formula, space group, functional, remark, formation energy per atom [eV/atom], expt.
Ga7NSb6, I-4m2, PBEsol, -, 0.02, -
Li2CdSnSe2Te2, C2, r2SCAN+rVV10, -, -0.77, -
Mo4 Ta1 W3, Pmmm, PET-OMat-S (machine-learned potential), -, -0.08, -
As1 Bi2 Ga3, Cmc21, PBEsol, -, -0.02, -
Ge1 Mg2 Pt4 Zr1, P4/mmm, rVV10, -, -0.74, -
ZrTiBSe, P-6m2, WC, doubtful: it includes the strain energy of another functional's geometry, -1.04, -
K1 Sr3 Zn2, P4mm, HSE06, doubtful: it includes the strain energy of another functional's geometry, 0.00, -
N3 Nb5 Ti1, Cm, HSE06, -, -1.14, -
I2 Pb2 S2 Sn1, C2/m, PBEsol, -, -0.62, -
In1 Nb2, I4/mmm, HSE06, doubtful: it includes the strain energy of another functional's geometry, -0.06, -
W2Mo2Te5Se3, Pm, rVV10, -, -0.22, -
gallium niobate (GaNbO4), F-43m, optB86b-vdW, -, -2.37, -
Fe1 La1 Mn1 Si2, I-4m2, r2SCAN, -, -0.52, -
HfIrCu2, P4/mmm, PBEsol, -, -0.31, -
Si3Ge4, R-3m, PBEsol, -, 0.02, -
WCu2Ni, P4/mmm, r2SCAN, -, 0.48, -
Ca1 Si1 Zn1, Imma, rVV10, doubtful: it includes the strain energy of another functional's geometry, -0.26, -
Cu1 Rh2 W1, I4/mmm, LDA, -, -0.15, -
Al1 Ir1, P4/mmm, HSE06, doubtful: it includes the strain energy of another functional's geometry, -1.16, "Al1 Ir1 (Pm-3m): formation enthalpy = -185 kJ/mol (give or take 0.018, by direct synthesis calorimetry)"
KNaCa2F2Br4, Amm2, PBEsol, -, -2.49, -
Cd1 Pb2 Sb4 Zn1, I-4, r2SCAN, -, -0.01, -
C3 Mo2 Nb1 Ta1, R3m, PBEsol, -, -0.29, -
Al1 F6 La1, Fm-3m, LAK, -, -4.20, -
LiYSn2, I4/mmm, r2SCAN+D3(BJ)+SOC, -, -0.59, -